Calculated properties

## VSe$_2$N$_3$Cl$_2$ in P$\bar{1}$
rev-vdW-DF2 results
hole conductivity effective mass (directional harmonic mean): 2.815 m_e

## AuGaTe$_2$ in Ibam, sheet, 2L
SCAN results
hole conductivity effective mass (directional harmonic mean): 0.201 m_e

## CdI$_2$ (cadmium iodide) in R$\bar{3}$m, sheet, 2L
r²SCAN+D3(BJ) results
hole conductivity effective mass (directional harmonic mean): 0.644 m_e

## PbSnSSe in P2$_1$/m
DFT-LDA results
remark: doubtful
hole conductivity effective mass (directional harmonic mean): 0.119 m_e

## CsKI$_2$O$_6$ in Pm
r2SCAN meta-GGA results
hole conductivity effective mass (directional harmonic mean): 0.790 m_e
isotropic shear modulus μ (Hill approximation): 13.83 GPa
Young's modulus E in the Hill approximation: 35.09 GPa
Poisson's ratio (Hill): 0.268
longitudinal sound speed in the polycrystalline material: 3.101 km s⁻¹
v$_t$ (polycrystal): 1.745 km s⁻¹

## Cu$_2$HgSiS$_4$ in I$\bar{4}$2m
r2SCAN meta-GGA results
hole conductivity effective mass (directional harmonic mean): 0.464 m_e

## Ba3SrO8 in Immm
r²SCAN+D3(BJ) results
hole conductivity effective mass (directional harmonic mean): 2.821 m_e

## BeSiP2 in Pmn21
r2SCAN meta-GGA results
hole conductivity effective mass (directional harmonic mean): 0.470 m_e
isotropic shear modulus μ (Hill approximation): 73.29 GPa
Young's modulus E in the Hill approximation: 175.3 GPa
Poisson's ratio (Hill): 0.196
longitudinal sound speed in the polycrystalline material: 8.879 km s⁻¹
v$_t$ (polycrystal): 5.461 km s⁻¹

## KInP in P$\bar{1}$
HSE06 hybrid DFT results
hole conductivity effective mass (directional harmonic mean): 0.906 m_e

## ScSbS$_3$ in P2$_1$/m, sheet, number of layers: 1
EV93 results
hole conductivity effective mass (directional harmonic mean): 0.806 m_e

## SrCa$_5$Ga$_4$P$_8$ in C2
DFT-LDA results
hole conductivity effective mass (directional harmonic mean): 0.283 m_e

## MgI$_2$ (magnesium iodide) in R$\bar{3}$m
r²SCAN+rVV10 results
hole conductivity effective mass (directional harmonic mean): 0.746 m_e

## Y3CuO6 in P-1
r2SCAN meta-GGA results
remark: doubtful
hole conductivity effective mass (directional harmonic mean): 1.409 m_e

## In$_2$SiS$_3$ in P$\bar{1}$, sheet, 3L
r²SCAN+rVV10 results
hole conductivity effective mass (directional harmonic mean): 2.137 m_e

## Pb$_3$Nb$_2$O$_8$ in R$\bar{3}$m
DFT (PBEsol) results
hole conductivity effective mass (directional harmonic mean): 0.867 m_e

## Li2Ba2ZrS5 in C2/m
r2SCAN meta-GGA results
hole conductivity effective mass (directional harmonic mean): 0.685 m_e

## Bi$_4$SeS$_3$Cl$_4$ in Pm
r²SCAN+D3(BJ) results
hole conductivity effective mass (directional harmonic mean): 0.869 m_e

## Ag$_2$ZrCl$_6$ in R$\bar{3}$
r2SCAN meta-GGA results
remark: doubtful
hole conductivity effective mass (directional harmonic mean): 2.186 m_e

## kesterite copper zinc silicon sulfide
r2SCAN meta-GGA results
hole conductivity effective mass (directional harmonic mean): 1.020 m_e

## Na$_2$CdSiS$_4$ in I$\bar{4}$2m
r2SCAN meta-GGA results
hole conductivity effective mass (directional harmonic mean): 1.138 m_e

## TlInF$_3$ in I4/mmm
r2SCAN meta-GGA results
hole conductivity effective mass (directional harmonic mean): 2.710 m_e

## GdCuO$_3$ in Pnma
r2SCAN meta-GGA results
hole conductivity effective mass (directional harmonic mean): 2.552 m_e
isotropic shear modulus μ (Hill approximation): 61.17 GPa
Young's modulus E in the Hill approximation: 158.9 GPa
largest on-site spin moment: 6.931 Bohr magnetons
Poisson's ratio (Hill): 0.299
longitudinal sound speed in the polycrystalline material: 5.266 km s⁻¹

## Sc$_2$Bi$_2$Sb$_2$Te$_9$ in Cm
r²SCAN+D3(BJ) results
remark: doubtful: differences from other cells or methods may come from unequal k-meshes, smearings or other settings
hole conductivity effective mass (directional harmonic mean): 0.267 m_e

## Pb$_5$CdS$_6$ in C2/m
SCAN results
hole conductivity effective mass (directional harmonic mean): 0.473 m_e

## Sc$_2$S$_3$ (scandium(III) sulfide) in P$\bar{3}$m1
GLLB-SC results
hole conductivity effective mass (directional harmonic mean): 0.984 m_e

## AlGeTe$_3$ in P$\bar{3}$1m
vdW-DF-cx results
hole conductivity effective mass (directional harmonic mean): 0.304 m_e

## RbVCl$_6$ in C2/m
TM results
remark: doubtful
hole conductivity effective mass (directional harmonic mean): 3.620 m_e

## Ta2WMoO11 in R3m, sheet, 1 layer
HLE17 results
remark: doubtful
hole conductivity effective mass (directional harmonic mean): 1.899 m_e

## Al2Te2BrI in P1
HSE06+D3 results
hole conductivity effective mass (directional harmonic mean): 0.651 m_e

## wolframite-type iron vanadate
r2SCAN meta-GGA results
remark: not the ground state
hole conductivity effective mass (directional harmonic mean): 0.841 m_e
largest on-site spin moment: 4.028 Bohr magnetons
lab value: FeVO4 (P-1): ordered moment = 4.51 μB (for Fe, the largest of three sites, along the ellipse's major axis, at 2 K, by neutron diffraction)

## FrNa$_2$AsS$_4$ in I$\bar{4}$2m
SCAN+rVV10 results
hole conductivity effective mass (directional harmonic mean): 1.460 m_e

## Sr2CN2F2 in P-3m1
DFT (PBEsol) results
remark: doubtful
hole conductivity effective mass (directional harmonic mean): 6.093 m_e